Simulation summary

crystal, space group, case, theory, remark, result, experiment
Ta9IrSb2, "P-3c1, trigonal", -, r2SCAN+rVV10, -, K_0 218 GPa, -
WC-type MoN, P-6m2, -, r2SCAN+rVV10, -, volume per atom 10.0 Å³/atom, MoN (P63mc): volume 10.01 Å³/atom (diffraction)
InAs2Se6, "C2/c, monoclinic", -, r2SCAN+rVV10, -, mass density 4.45 g cm⁻³; energy above the convex hull of competing phases 109 meV per atom; cohesive energy E_c 2.93 eV/atom; total DOS at the Fermi energy 0.02 per eV per atom, -
K2TiZnSi2, "P-4m2, tetragonal", -, r2SCANh, -, volume per atom 24.9 Å³/atom, -
MgCdZnP2, "P3m1, trigonal", -, r2SCAN+rVV10, -, K_0 71 GPa, -
NaAsSe2, Cc, (100) surface, r2SCAN+rVV10, may be polar, E_surf 0.27 J m-2, -
SrHgZn4, "P-6m2, hexagonal", -, "r2SCAN, from the Fermi surface", -, average plasma frequency ω_p 5.66 eV, -
In4S3, Pnnm, "temperature: 900, bands: hse06, carriers: holes, doping: 19", "AMSET without the carriers' screening of phonons (r2SCAN's bands fitted to HSE06's, with spin-orbit coupling)", -, "p-type carrier mobility at 900 K computed with AMSET 5 cm²/(V s); μ_h (AMSET, 900 K, second-best axis) 5 cm²/(V s); polar optical phonon (POP) fraction of intrinsic hole scattering at 900 K 92 %; hole POP scattering rate at 900 K (undoped crystal) 386.7 per ps; hole mobility at p = 10¹⁹ cm⁻³ and 900 K (AMSET) 5 cm²/(V s); AMSET electrical conductivity at 900 K for a hole concentration of 10¹⁹ cm⁻³ 8 S/cm", -
MnGeO4, Cmmm, temperature: 300, Boltzmann equation in r2SCAN, without scattering by spins, "r2SCAN direction-averaged lattice thermal conductivity κ_L at 300 K 45.3 W/m·K; worst-direction phonon thermal conductivity k_ph at 300 K (Boltzmann transport, r2SCAN) 31.10 W/m·K; κ_L,max/κ_L,min at 300 K (r2SCAN, BTE) 2.10", -
WTc3, "P63/mmc, hexagonal", (0001) surface plane, DFT (r2SCAN), -, E_vac − E_F 4.70 eV, -
Hf5Ge3C, "P63/mcm, hexagonal", -, "Meep, on r2SCAN", -, extinction ratio of the wire grid at 365 nm 35.2 dB; wire-grid transmission for the passed polarisation at 365 nm 64 %, -
GeSeS, "P21/c, monoclinic", (001) surface plane, DFT (r2SCAN), -, E_surf 0.02 J m-2, -
TaNiB, "Pnma, orthorhombic", -, DFT (r2SCAN), -, magnetic moment 0.00 μB/atom, -
Sc3FeC4, "Immm, orthorhombic", -, DFT (r2SCAN), -, formation energy -0.50 eV/atom, -
MgTiWO6, R3, -, DFT (r2SCAN), -, electronic contribution to the dielectric constant 5.03; min. optical phonon freq. (Γ point) 174 cm-1; highest phonon frequency at Γ with the non-analytical term correction 949 cm-1; mean wavenumber of the polar vibrational modes 220 cm-1, -
LaMg2Pd, Cmcm, -, DFT (r2SCAN), -, magnetic moment 0.00 μB/atom, -